B1 titanium carbide was studied in PBE (remark: without LO-TO splitting), where its top optical phonon equals 512 cm-1.
zinc-blende aluminum phosphide (F-43m) was studied in HSE06@PBE, where its theoretical band gap equals 2.31 eV. When AlP (F-43m) is measured, the band gap is 2.45 eV (300 K, indirect).
Within LDA (VWN), 1T-lithium titanium disulfide (P-3m1) is found to have a density of states within about 0.2 eV of the Fermi level of 0.489 states/eV per atom and a mean Fermi velocity of 3.891 10⁵ m/s.
Within PBEsol, rhombohedral antimony (remark: doubtful) is found to have a density of states within about 0.2 eV of the Fermi level of 0.082 states/eV per atom and a Drude plasma energy (mean over directions) of 2.495 eV.
Within r²SCAN, GeSiSn2 (P-4m2) (+2% uniaxial strain parallel to [001]) is found to have a volume of 28.2 Å³/atom.
Within r2SCAN+D3(BJ), cubic magnesium silicide ((001) in-plane biaxial strain of -2.4%, no out-of-plane cell relaxation) is found to have a theoretical smallest direct gap of 2.469 eV. In the lab, unstrained Mg2Si (Fm-3m) shows a smallest direct gap of 2.17 eV (roughly, at 77 K, by reflectivity).
fcc vanadium dihydride ((001) plane strained biaxially by -1.5%) was studied in r²SCAN, where its resistivity from phonons at 300 K (in the basal plane) equals 14.64 μΩ cm, its resistivity from phonons at 300 K (along c) equals 12.34 μΩ cm, its electron-phonon coupling constant λ equals 0.355 and its electrons' mean free path at 300 K equals 5.201 nm.
Within PBEsol, PdPt3 (Pm-3m) is found to have a volume of 14.8 Å³/atom.